Calculated properties

Hf2ZrSe5S [Cm] was studied in DFT (PBEsol), where its polycrystalline longitudinal sound velocity equals 3.673 km s⁻¹, its isotropic aggregate V$_{S}$ equals 2.206 km s⁻¹ and its Debye temperature from elastic constants equals 251.7 K.

Experiment gives AlYO3 (perovskite structure, Pnma) a longitudinal speed of sound of 8.12 km/s (polycrystal) and a transverse speed of sound of 4.57 km/s (polycrystal). cubic perovskite AlYO$_{3}$ was studied in SevenNet-l3i5 (machine-learned potential), where its polycrystalline longitudinal sound velocity equals 8.285 km s⁻¹, its isotropic aggregate V$_{S}$ equals 4.819 km s⁻¹ and its Debye temperature from elastic constants equals 731.9 K.

Within PET-MAD-S 1.6 (machine-learned potential), ZnCuZrMg [F$\bar{4}$3m] is found to have a polycrystalline longitudinal sound velocity of 5.069 km s⁻¹, an isotropic aggregate V$_{S}$ of 2.755 km s⁻¹ and a Debye temperature from elastic constants of 359.1 K.

Within PET-OMat-S (machine-learned potential), ZnAuTiMg [F$\bar{4}$3m] is found to have a polycrystalline longitudinal sound velocity of 4.332 km s⁻¹, an isotropic aggregate V$_{S}$ of 2.280 km s⁻¹ and a Debye temperature from elastic constants of 295.8 K.

Within DFT (PBEsol), Pd$_{4}$LaSrAs$_{4}$ [Cmmm] is found to have a polycrystalline longitudinal sound velocity of 4.412 km s⁻¹, an isotropic aggregate V$_{S}$ of 2.209 km s⁻¹ and a Debye temperature from elastic constants of 275.1 K.

Mn2AlSi [P4/mmm] was studied in DFT (PBEsol), where its polycrystalline longitudinal sound velocity equals 7.127 km s⁻¹, its isotropic aggregate V$_{S}$ equals 3.639 km s⁻¹ and its Debye temperature from elastic constants equals 537.4 K.

Within HSE06 hybrid DFT, Ta$_{2}$VTiO$_{8}$ [Imm2] is found to have a polycrystalline longitudinal sound velocity of 6.734 km s⁻¹, an isotropic aggregate V$_{S}$ of 3.698 km s⁻¹ and a Debye temperature from elastic constants of 547.8 K.

V$_{2}$ZrCN$_{2}$ [Imm2] was studied in DFT (PBEsol), where its polycrystalline longitudinal sound velocity equals 8.515 km s⁻¹, its isotropic aggregate V$_{S}$ equals 4.707 km s⁻¹ and its Debye temperature from elastic constants equals 728.5 K.

AlGaPd [F$\bar{4}$3m] was studied in SevenNet-0 (machine-learned potential), where its polycrystalline longitudinal sound velocity equals 4.470 km s⁻¹, its isotropic aggregate V$_{S}$ equals 1.507 km s⁻¹ and its Debye temperature from elastic constants equals 196.2 K.

Within PET-MAD-S 1.6 (machine-learned potential), TaNbAl4 [F-43m] is found to have a polycrystalline longitudinal sound velocity of 6.546 km s⁻¹, an isotropic aggregate V$_{S}$ of 3.929 km s⁻¹ and a Debye temperature from elastic constants of 518.9 K.

Li$_{2}$KSbSe$_{3}$S [Cm] was studied in DFT (PBEsol), where its polycrystalline longitudinal sound velocity equals 3.331 km s⁻¹, its isotropic aggregate V$_{S}$ equals 1.828 km s⁻¹ and its Debye temperature from elastic constants equals 205.4 K.

As measured, GaN (P63mc) has a longitudinal speed of sound of 7.8 km/s (from the single-crystal elastic constants), a transverse speed of sound of 4.44 km/s (from the single-crystal elastic constants) and a Debye temperature of 600 K (298 K). zinc-blende GaN was studied in DFT (PBEsol), where its polycrystalline longitudinal sound velocity equals 7.344 km s⁻¹, its isotropic aggregate V$_{S}$ equals 4.170 km s⁻¹ and its Debye temperature from elastic constants equals 614.0 K.

Al$_{4}$La$_{4}$SeS [C2/m] was studied in HSE06 hybrid DFT, where its polycrystalline longitudinal sound velocity equals 5.196 km s⁻¹, its isotropic aggregate V$_{S}$ equals 3.139 km s⁻¹ and its Debye temperature from elastic constants equals 348.5 K.

Within DFT (PBEsol), ordered Al$_{0.5}$In$_{0.5}$P [Cm] is found to have a polycrystalline longitudinal sound velocity of 5.813 km s⁻¹, an isotropic aggregate V$_{S}$ of 3.162 km s⁻¹ and a Debye temperature from elastic constants of 370.9 K.

Within MACE-MPA-0 (machine-learned potential), V$_{4}$NbTi [F$\bar{4}$3m] is found to have a polycrystalline longitudinal sound velocity of 6.034 km s⁻¹, an isotropic aggregate V$_{S}$ of 3.073 km s⁻¹ and a Debye temperature from elastic constants of 416.2 K.

Within DFT (PBEsol), Mn$_{6}$CrVNb$_{4}$ [I4/mmm] is found to have a polycrystalline longitudinal sound velocity of 6.571 km s⁻¹, an isotropic aggregate V$_{S}$ of 3.275 km s⁻¹ and a Debye temperature from elastic constants of 465.6 K.

Within DFT (PBEsol), SnZn$_{4}$Ge$_{3}$N$_{8}$ [P1] is found to have a polycrystalline longitudinal sound velocity of 6.789 km s⁻¹, an isotropic aggregate V$_{S}$ of 3.757 km s⁻¹ and a Debye temperature from elastic constants of 547.2 K.

Within DFT (PBEsol), In$_{2}$Cd$_{2}$Zn$_{3}$S$_{8}$ [F222] is found to have a polycrystalline longitudinal sound velocity of 4.296 km s⁻¹, an isotropic aggregate V$_{S}$ of 2.234 km s⁻¹ and a Debye temperature from elastic constants of 263.4 K.

Within DFT (PBEsol), AuRbSeS [Pmc2$_{1}$] is found to have a polycrystalline longitudinal sound velocity of 2.606 km s⁻¹, an isotropic aggregate V$_{S}$ of 1.426 km s⁻¹ and a Debye temperature from elastic constants of 156.9 K.

BiGa$_{4}$Sb$_{3}$ [P$\bar{4}$3m] was studied in DFT (PBEsol), where its polycrystalline longitudinal sound velocity equals 3.793 km s⁻¹, its isotropic aggregate V$_{S}$ equals 2.166 km s⁻¹ and its Debye temperature from elastic constants equals 232.4 K.

Within HSE06 hybrid DFT, BAl4Sb5 [Cm] is found to have a polycrystalline longitudinal sound velocity of 4.997 km s⁻¹, an isotropic aggregate V$_{S}$ of 2.899 km s⁻¹ and a Debye temperature from elastic constants of 320.1 K.

Within DFT (PBEsol), Ta2Ni2Ga [Cmmm] is found to have a polycrystalline longitudinal sound velocity of 4.847 km s⁻¹, an isotropic aggregate V$_{S}$ of 2.421 km s⁻¹ and a Debye temperature from elastic constants of 336.2 K.

SnSr$_{6}$GeNF [F$\bar{4}$3m] was studied in SG4, where its polycrystalline longitudinal sound velocity equals 4.293 km s⁻¹, its isotropic aggregate V$_{S}$ equals 2.687 km s⁻¹ and its Debye temperature from elastic constants equals 293.5 K.

NaGaGeSeS3 [P1] was studied in DFT (PBEsol), where its polycrystalline longitudinal sound velocity equals 3.442 km s⁻¹, its isotropic aggregate V$_{S}$ equals 1.831 km s⁻¹ and its Debye temperature from elastic constants equals 209.2 K.

Within MACE-MPA-0 (machine-learned potential), TiMnRhPb [F-43m] is found to have a polycrystalline longitudinal sound velocity of 4.032 km s⁻¹, an isotropic aggregate V$_{S}$ of 1.859 km s⁻¹ and a Debye temperature from elastic constants of 244.6 K.

Within PET-OMat-S (machine-learned potential), Sn3Ge2Si3 [Cm] is found to have a polycrystalline longitudinal sound velocity of 4.729 km s⁻¹, an isotropic aggregate V$_{S}$ of 2.821 km s⁻¹ and a Debye temperature from elastic constants of 310.5 K.

MnSn$_{3}$O [Pm$\bar{3}$m] was studied in MACE-MPA-0 (machine-learned potential), where its polycrystalline longitudinal sound velocity equals 4.080 km s⁻¹, its isotropic aggregate V$_{S}$ equals 1.909 km s⁻¹ and its Debye temperature from elastic constants equals 231.0 K.

Within DFT (PBEsol), Zn4Sn3GeN8 [P1] is found to have a polycrystalline longitudinal sound velocity of 6.220 km s⁻¹, an isotropic aggregate V$_{S}$ of 3.349 km s⁻¹ and a Debye temperature from elastic constants of 475.3 K.

Ni5Sn [Cmmm] was studied in DFT (PBEsol), where its polycrystalline longitudinal sound velocity equals 5.556 km s⁻¹, its isotropic aggregate V$_{S}$ equals 2.756 km s⁻¹ and its Debye temperature from elastic constants equals 405.4 K.

TiV2Mo [Fm-3m] was studied in PET-OMAD-S (machine-learned potential), where its polycrystalline longitudinal sound velocity equals 5.229 km s⁻¹, its isotropic aggregate V$_{S}$ equals 1.776 km s⁻¹ and its Debye temperature from elastic constants equals 248.5 K.

WFeMo$_{8}$ [P$\bar{1}$] was studied in DFT (PBEsol) (remark: not the ground state), where its polycrystalline longitudinal sound velocity equals 6.213 km s⁻¹, its isotropic aggregate V$_{S}$ equals 3.275 km s⁻¹ and its Debye temperature from elastic constants equals 441.9 K.

NbWVC$_{3}$ [Imm2] was studied in DFT (PBEsol), where its polycrystalline longitudinal sound velocity equals 7.881 km s⁻¹, its isotropic aggregate V$_{S}$ equals 4.583 km s⁻¹ and its Debye temperature from elastic constants equals 701.8 K.